Simulation summary

We ran PBEsol on YAu3 (Pmmn) and found that its cell volume per atom is 19.1 Å³ per atom.

We ran HSE06 on BaZrP₂ (#12) and found that its cell volume per atom is 24.7 Å³ per atom.

When Co3Pt2Cu7 (P2/m) is calculated with EAM (force field), the cell volume per atom is 11.7 Å³ per atom.

When Hf3NbAl2 (P-3m1) is calculated with r²SCAN, the cell volume per atom is 19.1 Å³ per atom.

When HfZr₃Ti₄Al₆ (#44) is calculated with MACE-MPA-0 (machine-learned potential), the cell volume per atom is 18.1 Å³ per atom.

As measured, HfPtSi (Pnma) has a volume of 15.91 Å³/atom (diffraction). We ran r²SCAN on HfPtSi (#62) and found that its cell volume per atom is 16.0 Å³ per atom.

When TaPtS₂Se₂ (#8) is calculated with rVV10, the cell volume per atom is 21.4 Å³ per atom.

We ran r²SCAN on TiCo (#62) and found that its cell volume per atom is 13.0 Å³ per atom.

When VFePtPd (I-4m2) is calculated with SevenNet-l3i5 (machine-learned potential), the cell volume per atom is 13.8 Å³ per atom.

We ran r²SCAN on TiFeP (#189) and found that its cell volume per atom is 12.0 Å³ per atom.

We ran rev-vdW-DF2 on Zr₂TiS₃Se₃ (#146) and found that its cell volume per atom is 22.6 Å³ per atom.

We ran SevenNet-0 (machine-learned potential) on NaCl-type plutonium arsenide and found that its cell volume per atom is 25.0 Å³ per atom.